{"compound": "tetragonal AgHg2InTe4", "space_group": "I-42m, no. 121", "system": "substitutional I on the Te site, 1 in 16", "method": "HSE06", "calculated largest energy gap near the Fermi level [eV]": 0.446, "calculated HOMO-LUMO energy gap ΔEHL [eV]": 0.000}
{"compound": "monoclinic ScGa2AlO6", "space_group": "C2/c, no. 15", "method": "HSE06", "calculated largest energy gap near the Fermi level [eV]": 5.016, "calculated HOMO-LUMO energy gap ΔEHL [eV]": 5.016}
{"compound": "monoclinic Ba6Mn6Zn6Se17S", "space_group": "Cm, no. 8", "method": "GGA-PBEsol", "remark": "not the ground state", "calculated largest energy gap near the Fermi level [eV]": 0.274, "calculated HOMO-LUMO energy gap ΔEHL [eV]": 0.274}
{"compound": "CdHg2ZnTe4", "space_group": "R3m", "method": "r²SCAN0", "calculated largest energy gap near the Fermi level [eV]": 1.394, "calculated HOMO-LUMO energy gap ΔEHL [eV]": 1.394}
{"compound": "orthorhombic RbSb", "space_group": "P212121, no. 19", "method": "r²SCAN", "calculated largest energy gap near the Fermi level [eV]": 0.832, "calculated HOMO-LUMO energy gap ΔEHL [eV]": 0.832, "observed": "band gap = 0.88 eV"}
{"compound": "orthorhombic K2SiAs2", "space_group": "Ibam, no. 72", "method": "r²SCANh", "calculated largest energy gap near the Fermi level [eV]": 1.839, "calculated HOMO-LUMO energy gap ΔEHL [eV]": 1.839}
{"compound": "monoclinic ordered Sc0.75Ga0.25N", "space_group": "C2/m, no. 12", "system": "substitutional Sn on the Ga site, 1 in 4", "method": "HSE06", "calculated largest energy gap near the Fermi level [eV]": 1.637, "calculated HOMO-LUMO energy gap ΔEHL [eV]": 0.000}
{"compound": "2H-WSe2", "space_group": "P63/mmc, no. 194", "method": "HSE06+D3(BJ)", "calculated largest energy gap near the Fermi level [eV]": 1.217, "calculated HOMO-LUMO energy gap ΔEHL [eV]": 1.217, "observed": "band gap = 1.2 eV (layer-type)"}
{"compound": "tetragonal Cd8PS5Te2", "space_group": "P-42m, no. 111", "system": "far pair", "method": "SCAN", "remark": "doubtful: the moment doesn't fit the electron count, so bands are partly filled on this k-mesh", "calculated largest energy gap near the Fermi level [eV]": 0.880, "calculated HOMO-LUMO energy gap ΔEHL [eV]": 0.000}
{"compound": "stannite Cu2ZnGeSe4", "method": "HISS", "remark": "doubtful", "calculated largest energy gap near the Fermi level [eV]": 1.424, "observed": "Cu2ZnGeSe4 (tetragonal): band gap = 1.63 eV"}
{"compound": "hexagonal Sr3BSbO3", "space_group": "P63/mmc, no. 194", "system": "substitutional Sn on the Sb site, 1 in 6", "method": "HSE06", "calculated largest energy gap near the Fermi level [eV]": 1.642, "calculated HOMO-LUMO energy gap ΔEHL [eV]": 0.547, "total spin moment ms of the cell [μ_B]": 1, "maximum site-projected spin moment [μ_B]": 0.275}
{"compound": "rhombohedral SrCa2TeO6", "space_group": "R-3, no. 148", "system": "neutral antisite Sr on the Ca sublattice, 40-atom cell", "method": "r²SCAN-L", "calculated largest energy gap near the Fermi level [eV]": 3.676, "calculated HOMO-LUMO energy gap ΔEHL [eV]": 3.676}
{"compound": "rhombohedral Mg3Pb4S3Se4", "space_group": "R3m, no. 160", "system": "substitutional Sn on the Pb site (site 2 of 4), 25% Sn", "method": "r²SCAN", "calculated largest energy gap near the Fermi level [eV]": 0.416, "calculated HOMO-LUMO energy gap ΔEHL [eV]": 0.416}
{"compound": "Bi2Si3O9", "space_group": "P63/m", "system": "Cr substituting for Bi, 1 in 4", "method": "optPBE-vdW", "calculated largest energy gap near the Fermi level [eV]": 1.757, "calculated HOMO-LUMO energy gap ΔEHL [eV]": 1.757}
{"compound": "monoclinic TeSe2", "space_group": "C2, no. 5", "system": "substitutional Ga on the Te site, 1 in 8", "method": "rVV10", "calculated largest energy gap near the Fermi level [eV]": 0.311, "calculated HOMO-LUMO energy gap ΔEHL [eV]": 0.000}
{"compound": "monoclinic Sr2InSbO6", "space_group": "C2/m, no. 12", "system": "neutral vacant O site (4-fold site), 30-atom cell", "method": "optPBE-vdW", "calculated largest energy gap near the Fermi level [eV]": 1.458, "calculated HOMO-LUMO energy gap ΔEHL [eV]": 1.458, "observed": "undoped Sr2InSbO6 (P21/c): band gap = 4.2 eV (powder, diffuse reflectance)"}
{"compound": "ZnO", "space_group": "F-43m", "system": "Na substituting for Zn, 1 in 16", "method": "r²SCAN+D3(BJ)", "calculated largest energy gap near the Fermi level [eV]": 1.401, "calculated HOMO-LUMO energy gap ΔEHL [eV]": 0.000, "observed": "undoped ZnO (zinc blende, F-43m): band gap = 3.27 eV"}
{"compound": "monoclinic GaAlS2Se", "space_group": "Cm, no. 8", "system": "neutral vacant S site (2-fold site), 30-atom cell", "method": "LDA", "calculated largest energy gap near the Fermi level [eV]": 1.609, "calculated HOMO-LUMO energy gap ΔEHL [eV]": 1.609}
{"compound": "orthorhombic ReCl2Br2", "space_group": "Immm, no. 71", "method": "HSE06+D3(BJ)", "calculated largest energy gap near the Fermi level [eV]": 2.150, "calculated HOMO-LUMO energy gap ΔEHL [eV]": 2.150, "maximum site-projected spin moment [μ_B]": 1.382}
{"compound": "orthorhombic PbHgZn2Te4", "space_group": "Pmm2, no. 25", "method": "GGA-PBEsol", "calculated largest energy gap near the Fermi level [eV]": 0.542, "calculated HOMO-LUMO energy gap ΔEHL [eV]": 0.542}
{"compound": "rhombohedral ordered Sc0.625Al0.375N", "space_group": "R-3m, no. 166", "system": "substitutional As on the N site (site 3 of 4), 3.12% As", "method": "HSE06", "calculated largest energy gap near the Fermi level [eV]": 0.746, "calculated HOMO-LUMO energy gap ΔEHL [eV]": 0.746}
{"compound": "La5AgSe8", "space_group": "I-4", "system": "S substituting for Se (site 1 of 2), 1 in 16", "method": "HISS", "calculated largest energy gap near the Fermi level [eV]": 2.450, "calculated HOMO-LUMO energy gap ΔEHL [eV]": 2.450}
{"compound": "alpha-TeO2", "system": "substitutional Li on the Te site, 6.25% Li", "method": "DD-r²SCANH", "remark": "doubtful", "calculated largest energy gap near the Fermi level [eV]": 1.853, "observed": "undoped TeO2 (α, P41212): optical gap = 3.75 eV"}
{"compound": "rhombohedral SnSb2Te4", "space_group": "R-3m, no. 166", "system": "substitutional Cu on the Sn site, 1 in 4", "method": "HSE06", "calculated largest energy gap near the Fermi level [eV]": 0.643, "calculated HOMO-LUMO energy gap ΔEHL [eV]": 0.000}
{"compound": "Sn4GeSSe9", "space_group": "P1", "method": "HSE06+D3(BJ)", "calculated largest energy gap near the Fermi level [eV]": 0.623, "calculated HOMO-LUMO energy gap ΔEHL [eV]": 0.623}
{"compound": "orthorhombic Ca2VO3", "space_group": "Immm, no. 71", "system": "neutral vacant O site (site 1 of 2), 36-atom cell", "method": "DD-RSH-CAM", "calculated largest energy gap near the Fermi level [eV]": 3.037, "calculated HOMO-LUMO energy gap ΔEHL [eV]": 3.037, "total spin moment ms of the cell [μ_B]": 0.000, "maximum site-projected spin moment [μ_B]": 2.506}
{"compound": "thortveitite-type In2Si2O7", "system": "substitutional Mn on the In site, 1 in 6", "method": "LDA+U", "calculated largest energy gap near the Fermi level [eV]": 1.597, "calculated HOMO-LUMO energy gap ΔEHL [eV]": 1.597}
{"compound": "triclinic ordered KCu2NbTe0.5Se3.5", "space_group": "P1, no. 1", "system": "close pair", "method": "HSE06", "calculated largest energy gap near the Fermi level [eV]": 2.189, "calculated HOMO-LUMO energy gap ΔEHL [eV]": 2.189, "pair association energy (negative favors association) [eV]": -0.033}
{"compound": "orthorhombic Y2ScN3", "space_group": "Immm, no. 71", "system": "substitutional Se on the N site (site 2 of 2), 16.7% Se", "method": "HSE06", "calculated largest energy gap near the Fermi level [eV]": 1.073, "calculated HOMO-LUMO energy gap ΔEHL [eV]": 0.000}
{"compound": "orthorhombic Sr2GeSe4", "space_group": "Ama2, no. 40", "system": "substitutional Cl on the Se site (3-fold site), 1 in 16", "method": "HSE06", "calculated largest energy gap near the Fermi level [eV]": 1.232, "calculated HOMO-LUMO energy gap ΔEHL [eV]": 1.232, "total spin moment ms of the cell [μ_B]": 1, "maximum site-projected spin moment [μ_B]": 0.247, "observed": "undoped Sr2GeSe4 (Ama2): band gap = 2.0 eV (optical)"}
{"compound": "rhombohedral GaAl6P7", "space_group": "R3, no. 146", "system": "neutral vacant Al site (site 2 of 2), 28-atom cell", "method": "HSE06", "calculated largest energy gap near the Fermi level [eV]": 1.137, "calculated HOMO-LUMO energy gap ΔEHL [eV]": 0.903, "total spin moment ms of the cell [μ_B]": 3, "maximum site-projected spin moment [μ_B]": 0.296}
{"compound": "monoclinic BiTe2", "space_group": "C2/m, no. 12", "system": "neutral antisite Bi on the Te sublattice (site 4 of 4), 36-atom cell", "method": "r²SCAN+D3(BJ)", "calculated largest energy gap near the Fermi level [eV]": 0.401, "calculated HOMO-LUMO energy gap ΔEHL [eV]": 0.000}